First-principles data

LiH (R3m, rhombohedral) (-4.5% biaxial strain parallel to (0001), zero out-of-plane strain) was studied in DFT (PBEsol), where its lowest q = 0 optical phonon frequency ν_opt (minus sign if imaginary) equals 245.1 cm-1, its ε∞ (isotropic average) equals 4.503, its direction-averaged n(0) equals 2.122 and its optical anisotropy Δn (ne − no) equals 0.053. In experiments on unstrained LiH (Fm-3m), the electronic permittivity is 3.61 and the refractive index is 1.9847 (at 589.2 nm, 298 K, prism refraction).

Within RPA@r²SCAN, TeAsBr (P3m1, trigonal) is found to have an E_form of -0.3 eV atom⁻¹.

Within mBJ, perovskite KZnF3 (Pm-3m) (+3% biaxial strain in the (001) plane) is found to have a theoretical minimum direct energy gap of 8.862 eV.

Within r²SCAN+rVV10, NiO2F2 (P-1) (+1.2% uniaxial strain along [010]) is found to have a mean atomic volume of 11 A^3/atom.

Within DFT (PBEsol), Cd3Mg2Ca (P4/mmm, tetragonal) (remark: without LO-TO splitting) is found to have a highest optical phonon frequency at Γ of 199 cm-1.

TiTa4C2N3 (P3m1, trigonal) was studied in DFT-LDA, where its E_form equals -1.1 eV atom⁻¹.

TlKSe3 (Cmc21, orthorhombic) was studied in DFT (r2SCAN), where its E_form equals -0.6 eV atom⁻¹.

Within rev-vdW-DF2, β-GaS (initial structure: P63/mmc) is found to have a mean atomic volume of 22 A^3/atom. When it is measured, the volume is 21.57 Å³/atom (diffraction).

Bi4Au3AgCa2Ba2 (Cm, monoclinic) was studied in PET-OMat-S (machine-learned potential), where its aggregate shear-wave velocity VS equals 1.501 km s⁻¹ and its Debye temperature ΘD from the average sound velocity equals 159.8 K.

Within HISS, NaLa2TaO6 (P21/c) (+2% uniaxial strain along [100]) is found to have a theoretical minimum direct energy gap of 6.653 eV.

Mn3Al2Hf (P4/mmm, tetragonal) was studied in DFT (r2SCAN), where its lattice parameter a equals 3.109 Å, its c-axis lattice parameter equals 9.560 Å, its ρ_calc equals 7.139 g/cc and its average nearest-neighbor distance ⟨dNN⟩ equals 2.675 Å.

Within SG4, Sc2GeTe (P63/mmc, hexagonal) is found to have a mean atomic volume of 22 A^3/atom.

AlB2-type CrB2 was studied in DFT (PBEsol), where its density of electronic states g(E) within roughly 0.4 eV on either side of the Fermi level equals 0.750 states/eV per atom, its spin polarization P close to the Fermi level equals 43.80 %, its maximum zone-centre phonon frequency ω_max of the modelled cell equals 948.0 cm-1 and its maximum spin magnetic moment on a single atom equals 0.602 Bohr magnetons. As measured, it has an ordered moment of 0.5 μB (hexagonal C32 (AlB2-type), single crystal, for Cr, neutron scattering).

Within r²SCAN+D3(BJ), defect chalcopyrite Ga2ZnSe4 (I-4, tetragonal) is found to have a theoretical energy gap of 2.1 eV. Measurements on it find a band gap of 2.2 eV (defect chalcopyrite, 298 K, approximate).

Within r²SCAN+rVV10, CoPSe (Pmn21) is found to have an E_form of -0.5 eV atom⁻¹.

Fr2Cs2CuBr3 (Cmmm) was studied in vdW-DF2, where its theoretical energy gap equals 2.1 eV.